Task: estimate the DFT (r2SCAN) result for orthorhombic ferrous disulfide (4 GPa).
Answer: unit-cell parameter a 4.392 Å, cell length b 5.360 Å, unit-cell edge length c 3.352 Å, mass density 5.049 g/cm^3, ⟨d_NN⟩ 2.196 Å and d_min(S–first shell) 2.189 Å
As measured, FeS2 (marcasite, Pnnm) has a = 4.447, b = 5.429, c = 3.385 Å (single crystal, 160 K, Pnnm setting, single-crystal X-ray diffraction, on the paper's own axes). As measured, FeS2 (marcasite, Pnnm) at ambient pressure has a density of 4.89 g/cm³.

Task: estimate the DFT (r2SCAN) result for tetragonal HfZr4Zn (P4/mmm, no. 123).
Answer: unit-cell parameter a 3.229 Å, unit-cell edge length c 12.45 Å, mass density 7.783 g/cm^3 and ⟨d_NN⟩ 3.040 Å

Q: What does DFT (r2SCAN) give for Ga3AlB3N7 (R3m)?
A: The unit-cell parameter a is 2.928 Å, the unit-cell edge length c is 50.48 Å, the mass density is 4.874 g/cm^3, the ⟨d_NN⟩ is 1.686 Å, the d_min(Al–first shell) is 1.833 Å and the distance from Al to its farthest first-shell neighbor is 1.836 Å.

Task: estimate the DFT (r2SCAN) result for tetragonal AgCu2SbTe4 (I-42m, no. 121) (4 GPa).
Answer: unit-cell parameter a 6.082 Å, unit-cell edge length c 11.94 Å, mass density 6.520 g/cm^3, ⟨d_NN⟩ 2.565 Å, d_min(Te–first shell) 2.508 Å and distance from Te to its farthest first-shell neighbor 2.768 Å

Task: estimate the DFT (r2SCAN) result for wurtsalt ZnZrN2 (biaxial ε_∥ = +1.5%, (0001) plane).
Answer: unit-cell parameter a 3.330 Å, unit-cell edge length c 5.242 Å, mass density 6.090 g/cm^3, ⟨d_NN⟩ 2.049 Å, d_min(Zr–first shell) 2.146 Å and distance from Zr to its farthest first-shell neighbor 2.352 Å

Q: What does r2SCAN+D3(BJ) give for orthorhombic VClBr3 (Pmn21, no. 31) (4 GPa)?
A: The unit-cell parameter a is 7.260 Å, the cell length b is 6.070 Å, the unit-cell edge length c is 5.879 Å, the mass density is 4.180 g/cm^3, the ⟨d_NN⟩ is 2.208 Å and the d_min(V–first shell) is 2.127 Å.

Task: estimate the hybrid DFT (HSE06) result for KO3Cl phase I.
Answer: unit-cell parameter a 4.665 Å, cell length b 5.663 Å, unit-cell edge length c 7.218 Å, mass density 2.266 g/cm^3, ⟨d_NN⟩ 1.745 Å and β angle of the conventional unit cell 109.6 degrees
In experiments on KO3Cl (P21/m), a = 4.657, b = 5.591, c = 7.099 Å (single crystal, single-crystal X-ray diffraction, on the paper's own axes) and the density is 2.338 g/cm³ (monoclinic, 293 K).

Q: What does DFT (r2SCAN) give for LiH (R3m) (-3% biaxial strain in the (0001) plane)?
A: The unit-cell parameter a is 2.704 Å, the unit-cell edge length c is 14.54 Å, the mass density is 0.860 g/cm^3, the ⟨d_NN⟩ is 1.957 Å, the d_min(Li–first shell) is 1.948 Å and the distance from Li to its farthest first-shell neighbor is 2.025 Å.
Measurements on unstrained LiH (Fm-3m) find a density of 0.78 g/cm³ (relative density).

Q: What does DFT (r2SCAN) give for rhombohedral La4Mg3Ga (R-3m, no. 166) (under uniaxial strain of +1.5% in the [1-100] direction)?
A: The unit-cell parameter a is 5.590 Å, the unit-cell edge length c is 27.16 Å, the mass density is 4.785 g/cm^3, the ⟨d_NN⟩ is 3.310 Å, the d_min(Mg–first shell) is 3.305 Å and the distance from Mg to its farthest first-shell neighbor is 4.065 Å.

Task: estimate the DFT (r2SCAN) result for Ag2CdSiS4 (Pmn21) (+2.4% biaxial strain in the (010) plane).
Answer: unit-cell parameter a 7.832 Å, cell length b 6.842 Å, unit-cell edge length c 6.765 Å, mass density 4.439 g/cm^3, ⟨d_NN⟩ 2.289 Å and d_min(Si–first shell) 2.134 Å
Experiment gives Ag2CdSiS4 (Pmn21) a = 7.957 Å (single crystal, 294 K, single-crystal X-ray diffraction, on the paper's own axes).

Task: estimate the hybrid DFT (HSE06) result for monoclinic CaYAgS3 (C2/m, no. 12).
Answer: unit-cell parameter a 17.17 Å, cell length b 3.881 Å, unit-cell edge length c 8.213 Å, mass density 4.167 g/cm^3, ⟨d_NN⟩ 2.675 Å and β angle of the conventional unit cell 104.1 degrees

Task: estimate the r2SCAN+D3(BJ) result for rhombohedral vanadium(IV) selenide (R-3m, no. 166).
Answer: unit-cell parameter a 3.390 Å, unit-cell edge length c 18.76 Å, mass density 5.573 g/cm^3, ⟨d_NN⟩ 2.489 Å and mean bond length at the Se site for 3-fold coordination 2.489 Å

Task: estimate the DFT (r2SCAN) result for triclinic RbCdSbBr3Cl3 (P1, no. 1) (under uniaxial strain of -1.6% in the [100] direction).
Answer: unit-cell parameter a 6.916 Å, cell length b 7.077 Å, unit-cell edge length c 7.408 Å, mass density 3.486 g/cm^3, ⟨d_NN⟩ 2.756 Å and d_min(Sb–first shell) 2.641 Å

Task: estimate the DFT (r2SCAN) result for tetragonal VFePt2 (P4/mmm, no. 123) (remark: doubtful).
Answer: unit-cell parameter a 3.847 Å, unit-cell edge length c 3.819 Å, mass density 14.60 g/cm^3 and ⟨d_NN⟩ 2.710 Å

Q: What does r2SCAN+rVV10 give for monoclinic ditin trisulfide (C2/m, no. 12)?
A: The unit-cell parameter a is 6.668 Å, the cell length b is 3.850 Å, the unit-cell edge length c is 9.260 Å, the mass density is 4.801 g/cm^3, the ⟨d_NN⟩ is 2.644 Å and the β angle of the conventional unit cell is 103.8 degrees.
Experimentally, Sn2S3 (ottemannite, Pnma) has a density of 4.806 g/cm³ (calculated from X-ray cell).

Task: estimate the hybrid DFT (HSE06) result for monoclinic ordered In0.5Al1.5O3 (Cm, no. 8).
Answer: unit-cell parameter a 12.26 Å, cell length b 3.036 Å, unit-cell edge length c 5.800 Å, mass density 4.605 g/cm^3, ⟨d_NN⟩ 1.814 Å and β angle of the conventional unit cell 102.8 degrees

Q: What does DFT (r2SCAN) give for tetragonal Rb2HfClBr5 (I4mm, no. 107)?
A: The unit-cell parameter a is 7.582 Å, the unit-cell edge length c is 10.56 Å, the mass density is 4.290 g/cm^3 and the ⟨d_NN⟩ is 2.831 Å.

Task: estimate the DFT (r2SCAN) result for monoclinic Ba2BiNbO6 (C2/m, no. 12) (under uniaxial strain of +1.6% in the [001] direction).
Answer: unit-cell parameter a 10.49 Å, cell length b 6.003 Å, unit-cell edge length c 6.209 Å, mass density 7.043 g/cm^3, ⟨d_NN⟩ 2.179 Å and d_min(Ba–first shell) 2.725 Å

Task: estimate the DFT (r2SCAN) result for tetragonal Ga2AlSb3 (I-4m2, no. 119).
Answer: unit-cell parameter a 4.355 Å, unit-cell edge length c 18.41 Å, mass density 5.057 g/cm^3, ⟨d_NN⟩ 2.662 Å, d_min(Sb–first shell) 2.659 Å and distance from Sb to its farthest first-shell neighbor 2.670 Å

Task: estimate the DFT (r2SCAN) result for RhSn2 (I4/mcm) (+2% biaxial strain in the (001) plane).
Answer: unit-cell parameter a 6.563 Å, unit-cell edge length c 5.635 Å, mass density 9.313 g/cm^3, ⟨d_NN⟩ 2.828 Å, d_min(Rh–first shell) 2.817 Å and distance from Rh to its farthest first-shell neighbor 2.833 Å
When unstrained RhSn2 (C16, I4/mcm) is measured, a = 6.4, c = 5.64 Å (above 500 C form). When unstrained RhSn2 (CoGe2 type) is measured, the density is 9.39 g/cm³ (low-temperature form).

Task: estimate the DFT (r2SCAN) result for rhombohedral In3Al2N3As2 (R3m, no. 160) (1.5 GPa).
Answer: unit-cell parameter a 3.641 Å, unit-cell edge length c 46.30 Å, mass density 5.532 g/cm^3, ⟨d_NN⟩ 2.156 Å and mean bond length between the N site and its 4 nearest neighbours 2.157 Å

Q: What does DFT (r2SCAN) give for orthorhombic WAl2 (Cmcm, no. 63) (3 GPa)?
A: The unit-cell parameter a is 3.692 Å, the cell length b is 13.11 Å, the unit-cell edge length c is 3.657 Å, the mass density is 8.927 g/cm^3, the ⟨d_NN⟩ is 2.606 Å and the d_min(W–first shell) is 2.619 Å.

Q: What does DFT (r2SCAN) give for monoclinic GeSe2O6 (P21/c, no. 14) (biaxial ε_∥ = -1%, (100) plane)?
A: The unit-cell parameter a is 5.070 Å, the cell length b is 6.810 Å, the unit-cell edge length c is 8.742 Å, the mass density is 4.325 g/cm^3, the ⟨d_NN⟩ is 1.734 Å and the d_min(O–first shell) is 1.709 Å.
As measured, unstrained GeSe2O6 (α, monoclinic, P21/c) has a density of 4.336 g/cm³ (single crystal, X-ray density from lattice parameters).

Q: What does DFT (r2SCAN) give for rhombohedral BaB2GeO6 (R-3, no. 148) (under uniaxial strain of +0.75% in the [0001] direction)?
A: The unit-cell parameter a is 4.843 Å, the unit-cell edge length c is 17.40 Å, the mass density is 4.617 g/cm^3, the ⟨d_NN⟩ is 1.561 Å, the d_min(B–first shell) is 1.376 Å and the distance from B to its farthest first-shell neighbor is 1.376 Å.

Q: What does DFT (r2SCAN) give for 4H-metallic silver (P63/mmc, no. 194) (under uniaxial strain of +2.4% in the [11-20] direction)?
A: The unit-cell parameter a is 2.905 Å, the unit-cell edge length c is 9.387 Å, the mass density is 10.27 g/cm^3, the ⟨d_NN⟩ is 2.889 Å, the d_min(Ag–first shell) is 2.889 Å and the distance from Ag to its farthest first-shell neighbor is 2.980 Å.
In experiments on unstrained Ag (P63/mmc), a = 2.886, c = 10 Å (diffraction). In experiments on unstrained Ag (phase not stated), the density is 10.5 g/cm³ (293 K, cubic).

Q: What does DFT (r2SCAN) give for TaNb2MoP4 (Pmm2)?
A: The unit-cell parameter a is 3.279 Å, the cell length b is 3.306 Å, the unit-cell edge length c is 11.47 Å, the mass density is 7.832 g/cm^3 and the ⟨d_NN⟩ is 2.511 Å.

Task: estimate the DFT (r2SCAN) result for trigonal Zr4In2BN (P-3m1, no. 164).
Answer: unit-cell parameter a 3.391 Å, unit-cell edge length c 14.98 Å, mass density 6.896 g/cm^3 and ⟨d_NN⟩ 2.529 Å

Task: estimate the HSE06+D3 result for PH2F3 (Cmcm) (at 2 GPa).
Answer: unit-cell parameter a 5.537 Å, unit-cell edge length c 5.971 Å, mass density 2.393 g/cm^3, ⟨d_NN⟩ 1.494 Å, d_min(H–first shell) 1.377 Å and distance from H to its farthest first-shell neighbor 1.377 Å

Task: estimate the DFT (r2SCAN) result for Na3Sr3AsSb2 (P-62m) (at 6 GPa).
Answer: unit-cell parameter a 7.741 Å, unit-cell edge length c 4.605 Å, mass density 4.518 g/cm^3, ⟨d_NN⟩ 3.023 Å, d_min(Na–first shell) 2.922 Å and distance from Na to its farthest first-shell neighbor 3.626 Å

Task: estimate the DFT (r2SCAN) result for tetragonal ordered CsBaAs0.5Sb0.5 (P4mm, no. 99) (0.5 GPa).
Answer: unit-cell parameter a 5.773 Å, unit-cell edge length c 8.615 Å, mass density 4.264 g/cm^3, ⟨d_NN⟩ 3.432 Å, d_min(Cs–first shell) 3.640 Å and distance from Cs to its farthest first-shell neighbor 3.646 Å

Q: What does DFT (r2SCAN) give for C38-type manganese aluminum germanide?
A: The unit-cell parameter a is 3.858 Å, the unit-cell edge length c is 5.977 Å, the mass density is 5.771 g/cm^3, the ⟨d_NN⟩ is 2.521 Å and the mean bond length at the Ge site for 9-fold coordination is 2.629 Å.
As measured, it has a = 3.914 Å and a density of 5.65 g/cm³ (tetragonal).

Task: estimate the r2SCAN+D3(BJ) result for monoclinic ordered Zr0.5Ti0.5Te2 (C2/m, no. 12) (3 GPa).
Answer: unit-cell parameter a 14.35 Å, cell length b 3.798 Å, unit-cell edge length c 6.612 Å, mass density 6.729 g/cm^3, ⟨d_NN⟩ 2.779 Å and d_min(Ti–first shell) 2.766 Å